Computed values

Compound; Space group; Functional; Atomic volume [Å³ per atom]; observed
Hf9InSn2; #123; DFT-r2SCAN; 21.5; -
Fe6NRh3; #166; DFT-r2SCAN; 12.2; -
Cl7Ge2Rb3; #139; r²SCAN+rVV10; 29.6; -
Br6GaTl2Y; #146; r²SCAN+rVV10; 34.5; -
Ca2Au9Bi; R-3m; DFT-r2SCAN; 20.9; -
Bi5Se8; #216; r²SCAN+rVV10; 33.0; -
Al16Pd3Y4; #123; DFT-r2SCAN; 18.4; -
BaCl4Pt; #119; r²SCAN+rVV10; 31.2; -
As2Cs2O6Sr; #166; DFT-r2SCAN; 19.7; -
Ta2VRu3; Pmma; DFT-r2SCAN; 15.0; -
Ir2Mg8Pd; #71; DFT-r2SCAN; 17.8; -
Ba2SrAu3; P-3m1; DFT-r2SCAN; 30.4; -
SrLa3Pd8; R3m; DFT-r2SCAN; 20.0; -
As2MgPd8; #8; DFT-r2SCAN; 15.6; -
C16H18Cl2N2Pd; P-1; r²SCAN+rVV10; 10.0; -
GdO16V4Y3; #21; DFT-r2SCAN; 13.4; -
LaPt5; #191; DFT-r2SCAN; 18.7; volume = 18.42 Å³/atom (diffraction)
B2La3N3; #10; DFT-r2SCAN; 15.8; -
KCmTe4; #125; r²SCAN+rVV10; 34.1; -
ordered Ni3Sn0.2Ge0.8; #123; DFT-r2SCAN; 11.3; -
Tl3AgMn2Se6; C2/m; DFT-r2SCAN; 24.0; -
Nb4O8Sr; #8; DFT-r2SCAN; 12.7; -
AlFeMn2; #44; DFT-r2SCAN; 12.9; -
C4H12I3O2S2Tl; #15; r²SCAN+rVV10; 16.3; volume = 17.05 Å³/atom (298 K, diffraction)